Simulation summary

compound; space group; case; functional; remark; highest optical phonon frequency at Γ [cm^-1]; experiment
K2FeGeTe4; I-42m; -1% axial strain in the [001] direction; PBEsol; without LO-TO splitting; 244; -
IBr3; P-1; -; HSE06+D3; without LO-TO splitting; 239; -
KScO2; R3m; -; PBEsol; without LO-TO splitting; 520; -
ZnO (zinc monoxide); P3m1; +2.4% biaxial strain parallel to (0001), zero out-of-plane strain; HSE06; without LO-TO splitting; 543; ZnO (P63mc): highest zone-centre phonon = 552 cm⁻¹ (the silent B1 mode, at 10 K, by inelastic neutron scattering, on a single crystal)
Sr3PCl3; Pm-3m; -; PET-OMAD-S (machine-learned potential); without LO-TO splitting; 222; -
TiZn2Si; P4/mmm; +2% biaxial strain parallel to (001), zero out-of-plane strain; r²SCAN; without LO-TO splitting; 304; -
Ba2Au2Sn; Immm; (100) biaxial strain, ε = +1.5%; MACE-MPA-0 (machine-learned potential); without LO-TO splitting; 83; -
RbCsAu4P2; I-4m2; -; PBEsol; without LO-TO splitting; 459; -